Task: estimate the DFT (r2SCAN) result for the (100) surface of SiGeO4 (P21) (4.3 Å film).
Answer: ionization potential 8.66 eV

Task: estimate the HSEsol result for an atomically thin sheet of MoSeTe (P63mc, hexagonal) (thickness 1 layer) (remark: doubtful).
Answer: ionization potential 5.97 eV

Q: What does DFT (PBEsol) give for the ordered In0.5Al0.5N (110) surface (I-42d, tetragonal) (t_film = 5.0 Å)?
A: The ionization potential is 5.09 eV.

Task: estimate the DFT (PBEsol) result for the ordered Sc0.5Al0.25In0.25N (010) surface (Cm, monoclinic) (t_film = 6.3 Å).
Answer: ionization potential 4.20 eV

Q: What does HSE06@PBE give for the (110) surface of RbInS2 (I-42d) (10.4 Å film)?
A: The ionization potential is 5.89 eV.

Task: estimate the DFT (PBE) result for the rutile tin(IV) oxide (100) surface (t_film = 4.8 Å).
Answer: ionization potential 8.03 eV
Experiment gives SnO2 (rutile, P42/mnm) an ionisation energy of 8.5 eV.

Task: estimate the WC result for the Sr2GaSbO6 (100) surface (I4/m, tetragonal) (t_film = 8.3 Å).
Answer: ionization potential 5.79 eV

Task: estimate the DFT (PBE) result for the (110) surface of Al3PN2 (Cmc21) (5.0 Å film).
Answer: ionization potential 5.86 eV